Q: What does PET-OMat-S (machine-learned potential) give for TiCo2PtSi4 (#6)?
A: The Hill-averaged shear modulus G_H is 57.04 GPa and the Young's modulus (Voigt–Reuss–Hill average) is 152.6 GPa.

Q: What does GLLB-SC give for ordered Ga0.125Al0.875N (#156) (under an applied pressure of 3 GPa)?
A: The m_e* is 0.35 m_e.

Q: What does rev-vdW-DF2 give for 2H-molybdenum(IV) telluride (#194) ((0001) biaxial strain, ε = -2%)?
A: The frequency of the lowest Γ-point optical mode (negative values denote imaginary frequencies) is 25.20 cm^-1.

Task: estimate the GGA-PBEsol result for SrCuNiAs2 (#119) (+3% axial strain along [100] at fixed cross-section).
Answer: D(E_F) 0.393 states/eV per atom, energy relative to the unstrained structure 7.867 meV/atom and tension-positive uniaxial stress 4.619 GPa

Q: What does PET-OMAD-S (machine-learned potential) give for YInGa2N4 (#8) (remark: without LO-TO splitting)?
A: The highest Γ-point phonon frequency is 613 cm^-1.

Task: estimate the HSE result for Sr3Ti2PbO9 (#123).
Answer: calculated band gap 1.58 eV

Q: What does GGA-PBEsol give for rock salt silver(I) chloride (#225) (starting from the halite prototype)?
A: The calculated band gap is 0.96 eV.
Experimentally, AgCl (Fm-3m) has a band gap of 3.25 eV (4.2 K, optical absorption).

Q: What does GGA-PBEsol give for Mn2CoFe (#123)?
A: The E_f is 0.05 eV atom⁻¹.

Q: What does GGA-PBE give for ordered SnGe0.5Si1.5N4 (#6) (remark: doubtful)?
A: The harmonic mean of the directional hole effective masses is 1.810 m_e.

Task: estimate the GGA-PBEsol result for a 2D slab of SbTe2.
Answer: calculated band gap 0.00 eV

Q: What does r²SCAN give for HfVTiN3 (#164) (P-3m1 site ordering, fraction of unlike pairs = 33%) (remark: doubtful: it includes the strain energy of another functional's geometry)?
A: The configurational energy (P3m1 ordering taken as zero) is 0.432 meV/atom.

Q: What does GGA-PBEsol give for cubic double perovskite Sr2CaWO6 (under an applied pressure of 4 GPa)?
A: The unit cell dimension a is 8.140 Å, the ρ_calc is 6.098 g/cc, the mean NN distance is 2.122 Å, the min. Sr–1NN distance is 2.881 Å, the longest Sr bond length in the first coordination shell is 2.881 Å and the ΔV/V_0 is -2.862 %.

Q: What does GGA-PBEsol give for FeSO4 (ferrous sulphate) (#62)?
A: The volume is 11.6 Å³ per atom.
As measured, FeSO4 (Pnma) has a volume of 11.81 Å³/atom (293 K, diffraction).

Q: What does revPBE give for Ba2ZrSnO6 (P4/mmm) (remark: without LO-TO splitting)?
A: The highest Γ-point phonon frequency is 668 cm^-1.

Q: What does SevenNet-0 (machine-learned potential) give for YAlN2 (#123) (at the lattice parameters of YScN2)?
A: The bulk modulus is 157 GPa.

Task: estimate the r²SCAN result for 2H-gallium(III) antimonide (under an applied pressure of 2 GPa).
Answer: enthalpy relative to the R-3m phase -483.2 meV/atom

Q: What does GGA-PBE give for rock salt scandium monobismuthide?
A: The density of states within about 0.2 eV of the Fermi energy is 0.199 states/eV per atom and the average Fermi velocity is 6.032 10⁵ m/s.

Task: estimate the GGA-PBE result for Ti2Cr2AlN3 (#186).
Answer: density of states within about 0.4 eV of the Fermi energy 0.469 states/eV per atom, spin polarisation in the vicinity of the Fermi level 14.74 % and maximum local spin moment 2.270 μB

Q: What does GGA-PBEsol give for Y2Sc2GaN5 (R3m) (-3% biaxial strain in the (0001) plane)?
A: The energy relative to the unstrained structure is 31.13 meV/atom and the average in-plane normal stress (+ tensile, − compressive) is -14.26 GPa.

Q: What does GGA-PBEsol give for Cu2ZnSnSe4 (I-42m) (+1.5% biaxial strain in the (100) plane)?
A: The volume is 22.9 Å³ per atom.
In experiments on unstrained Cu2ZnSnSe4 (I-42m), the volume is 22.93 Å³/atom (diffraction).

Q: What does optB88-vdW give for La2Co3 (#64)?
A: The density of states within about 0.2 eV of the Fermi energy is 0.884 states/eV per atom, the spin polarisation in the vicinity of the Fermi level is -27.26 % and the maximum local spin moment is 0.696 μB.
Experiment gives it an ordered moment of 0.35 μB (powder, for Co, neutron diffraction).

Q: What does GGA-PBEsol give for FeBiI (Pmn21) (-1.5% uniaxial strain along [001])?
A: The volume is 23.5 Å³ per atom.

Task: estimate the GGA-PBEsol result for KLaTi2O6 (Pmm2) (+5.4% shear strain between [001] and [010]).
Answer: energy relative to the unstrained structure 10.75 meV/atom and shear stress component 5.410 GPa

Q: What does vdW-DF-C09 give for CdSnGe2O7 (#5)?
A: The E_f is -1.61 eV atom⁻¹.